Simulation summary

Formula & Space group & Case & Method & Remark & Result & expt. \\
\hline
Mo$_{3}$V$_{2}$ & P4/mmm, #123 & - & SevenNet-l3i5 (machine-learned potential) & - & bulk modulus 252 GPa & - \\
Ca$_{2}$CoZnO$_{6}$ & C2/m, #12 & - & DFT-LDA & - & density of states within about 0.2 eV of the Fermi level 0.583 states/eV per atom; spin polarisation near the Fermi level -91.20 %; largest spin moment on one atom 1.410 μB & - \\
HfZrSnSe$_{6}$ & P3m1, #156 & P = 0.5 GPa & DFT (PBEsol) & - & volume 24.2 Å³/atom & - \\
MgV$_{2}$TaO$_{6}$ & R3, #146 & - & r2SCAN meta-GGA & - & magnetic moment 0.50 μB/atom & - \\
Sc$_{3}$CoPt$_{2}$ & P4/mmm, #123 & - & PBEsol+DMFT & - & largest lasting moment of a d shell in the paramagnet 0.482 μB; largest instantaneous moment of a d shell 1.506 μB; mass enhancement of the quasiparticles 1.474 & - \\
B2 TiRu & Pm$\bar{3}$m, #221 & - & mBEEF & - & volume 14.3 Å³/atom & volume 14.42 Å³/atom (diffraction) \\
Ta$_{2}$Te$_{3}$ & C2/m, #12 & +0.5% (001) biaxial strain & r²SCAN+D3(BJ) & - & lattice constant a 14.67 Å; lattice constant b 3.534 Å; lattice constant c 12.25 Å; density 9.321 g/cm³; mean distance to the nearest neighbour 2.800 Å; shortest distance from Te to its first shell of neighbours 2.773 Å & Ta2Te3 (C2/m): b = 3.5, c = 12.237 Å (powder, Guinier X-ray diffraction, on the paper's own axes) \\
C$_{5}$H$_{5}$N$_{3}$O & P$\bar{1}$, #2 & P = 2 GPa & HSE06+D3(BJ) & - & calculated band gap 3.52 eV & - \\
LuTi$_{3}$C$_{3}$ & Cc, #9 & - & DFT (PBEsol) & - & formation energy -0.58 eV/atom & - \\
Sr5O4Se & C2/m & - & r2SCAN meta-GGA & - & formation energy -2.76 eV/atom & - \\
Zn2TiO4 & P4322 & -0.75% biaxial strain in the (001) plane & r2SCAN meta-GGA & - & electron effective mass 1.76 m_e & - \\
Cs2TeO2F4 & I4/mmm & - & HSE06 hybrid DFT & - & calculated smallest direct gap 5.315 eV; Poisson's ratio (Hill average) 0.345; longitudinal speed of sound in a polycrystal 2.289 km/s; transverse speed of sound in a polycrystal 1.114 km/s; elastic Debye temperature 132.2 K & - \\
YLuLa$_{2}$O$_{6}$ & P$\bar{3}$m1, #164 & - & DFT (PBEsol) & without LO-TO splitting & highest zone-center phonon 573 cm-1 & - \\
Rn & Fm-3m & started as R-3m & DFT-LDA & - & calculated smallest direct gap 4.377 eV & - \\
ZrNiGe & Pnma, #62 & under uniaxial strain of +1% in the [010] direction & r2SCAN meta-GGA & - & volume 15.6 Å³/atom & - \\
NbPt$_{4}$Se$_{8}$Te$_{2}$ & P3m1, #156 & - & HSE06+D3(BJ) & doubtful: it relaxed to a cell whose proportions differ from the given one's by over 8% & density of states within about 0.4 eV of the Fermi level 0.263 states/eV per atom & - \\
carbon disulphide & Cmce, #64 & P = 1 GPa & HSE06+D3 & - & change in volume -15.29 % & - \\
CdNi$_{2}$Al & P4/mmm, #123 & - & DFT (PBEsol) & - & density of states within about 0.2 eV of the Fermi level 0.539 states/eV per atom; mean Fermi velocity 5.261 10⁵ m/s; shear modulus (Hill average) 57.54 GPa; Young's modulus (Hill average) 152.9 GPa; elastic constant C11 193.9 GPa; elastic constant C12 123.4 GPa & - \\
Mg$_{3}$Pd$_{4}$Hg$_{2}$ & P$\bar{3}$m1, #164 & - & r2SCAN meta-GGA & - & volume 16.9 Å³/atom & - \\
NbNi3 & P63/mmc & - & r2SCAN meta-GGA & - & lattice constant a 5.092 Å; lattice constant c 4.290 Å; density 9.274 g/cm³; mean distance to the nearest neighbour 2.499 Å & - \\
In$_{2}$CN$_{2}$O$_{2}$ & P6$_{3}$/mmc, #194 & - & GW (G₀W₀@HSE06) & - & calculated band gap 3.85 eV & - \\
TiW$_{5}$ & C2/m, #12 & - & HSE06 hybrid DFT & - & volume 15.7 Å³/atom & - \\
SrPbZn2Cl8 & I-4 & on the lattice of SrCaZn2Cl8 & DFT (PBEsol) & - & onset of strong absorption (10 per μm) 4.415 eV; reflectance at 589 nm 13.14 %; refractive index at 589 nm 2.137; extinction coefficient at 589 nm 0.000; refractive index at 193 nm 1.887; extinction coefficient at 193 nm 0.870 & - \\
ordered Ba$_{3}$Si$_{0.5}$Ge$_{0.5}$O & I$\bar{4}$2m, #121 & uniaxial ε_[110] = +3%, ε$_{⊥}$ = 0 & r2SCAN meta-GGA & - & energy relative to the unstrained cell 5.136 meV/atom; uniaxial stress, positive in tension 1.893 GPa & - \\
sodium hydride & P6$_{3}$/mmc, #194 & - & DFT (PBEsol) & - & volume 16.2 Å³/atom & NaH (Fm-3m): volume 14.53 Å³/atom (diffraction) \\
Hf$_{3}$V$_{4}$N$_{7}$ & C2/m, #12 & - & r2SCAN meta-GGA & - & volume 10.2 Å³/atom & - \\
NbMoCo & I4mm, #107 & - & vdW-DF-cx & - & density of states within about 0.2 eV of the Fermi level 1.023 states/eV per atom; mean Fermi velocity 3.671 10⁵ m/s & - \\
Mg$_{2}$FeIr$_{4}$Ge$_{3}$ & P$\bar{4}$m2, #115 & - & DFT (PBEsol) & - & magnetic moment 0.29 μB/atom & - \\
NaBaLaBr$_{6}$ & P3, #143 & +1% (0001) biaxial strain & HSE06 hybrid DFT & - & lattice constant a 8.264 Å; lattice constant c 4.744 Å; density 4.609 g/cm³; mean distance to the nearest neighbour 3.143 Å; shortest distance from La to its first shell of neighbours 3.145 Å; longest distance from La to its first shell of neighbours 3.176 Å & - \\
MnFeCoNi$_{5}$ & Amm2, #38 & - & HSEsol & - & calculated band gap 0.00 eV & - \\
Bi$_{2}$Se & P$\bar{3}$m1, #164 & - & HSE06 hybrid DFT & doubtful: it includes the strain energy of another functional's geometry & formation energy -0.20 eV/atom & - \\
Co$_{5}$Pd$_{4}$Ni & P3m1, #156 & - & PBEsol+DMFT & - & largest lasting moment of a d shell in the paramagnet 1.670 μB; largest instantaneous moment of a d shell 1.926 μB; mass enhancement of the quasiparticles 3.268 & - \\